Calculated properties

Calculations on wurtzite AlP (space group P63mc) with GGA-PBE yield a theoretical largest eigenvalue gap in the neighborhood of the Fermi level of 1.991 eV and a theoretical energy gap between occupied and unoccupied states of 1.991 eV. In the lab, AlP (F-43m) shows a band gap of 2.45 eV (300 K).

Calculations on InGaSSe (space group R3m) with PBE+D3(BJ) (remark: without LO-TO splitting) yield a top zone-centre optical mode of 307 1/cm.

Calculations on the (010) surface plane of In$_{3}$AlGaN$_{2}$As$_{3}$ (space group Cm) (7.8 Å film) with HSE03 yield a theoretical band-gap energy of 1.20 eV.

With GGA-PBEsol, we obtain for Sr$_{2}$ZrTiO$_{6}$ (space group Amm2) a unit-cell parameter a of 7.930 Å, a unit-cell parameter b of 5.724 Å, a cell parameter along the c axis of 5.793 Å, a ρ$_{calc}$ of 5.183 g/cm3, a mean distance to the closest neighbouring atom of 2.056 Å and an average bond length from Zr to its 6 closest atoms of 2.055 Å.

With GGA-PBE, we obtain for the neutral point defect V$_{\mathrm{Sc}}$ (7-fold site) in Sc$_{2}$CSe (space group R3m) (28-atom cell, from the pure elements) a formation enthalpy of 5.07 eV.

With GGA-PBEsol, we obtain for MgZn3O4 (space group Pm-3m) a theoretical largest eigenvalue gap in the neighborhood of the Fermi level of 1.101 eV and a theoretical energy gap between occupied and unoccupied states of 1.101 eV. When MgZn3O4 (alloy, P63mc) is measured, the band gap is 3.83 eV (film, optical absorption).

Calculations on Fe$_{2}$AsI (space group P4mm) with rev-vdW-DF2 yield a unit-cell parameter a of 3.589 Å and a cell parameter along the c axis of 6.132 Å.

Calculations on the (110) surface plane of galena (lead sulfide) (4.3 Å film) with GGA-PBE yield a mean distance to the closest neighbouring atom of 2.727 Å, a z$_{max}$ − z$_{min}$ of the slab's atomic positions of 2.025 Å and a closest atom–atom distance of 2.727 Å.

Calculations on silver nitrite (space group Imm2) with r²SCAN+D3(BJ) yield a unit-cell parameter a of 3.202 Å, a unit-cell parameter b of 6.358 Å and a cell parameter along the c axis of 5.120 Å. In experiments on it, a = 3.528, b = 6.172, c = 5.181 Å (diffraction, on the paper's own axes).

With LDA, we obtain for a free-standing 2D crystal of 2H-tin disulfide (2 layers) a cleaving energy of 0.28 J m⁻².

With GGA-PBE, we obtain for the neutral point defect Se$_{\mathrm{S}}$ in ordered WS$_{0.5}$Se$_{1.5}$ (space group P3m1) (24-atom cell) a theoretical largest eigenvalue gap in the neighborhood of the Fermi level of 0.808 eV and a theoretical energy gap between occupied and unoccupied states of 0.808 eV.

Calculations on the (100) surface plane of α-tungsten trioxide (space group P4/ncc) (8.0 Å film) with GGA-PBE yield a mean distance to the closest neighbouring atom of 1.790 Å, a z$_{max}$ − z$_{min}$ of the slab's atomic positions of 8.044 Å and a closest atom–atom distance of 1.721 Å.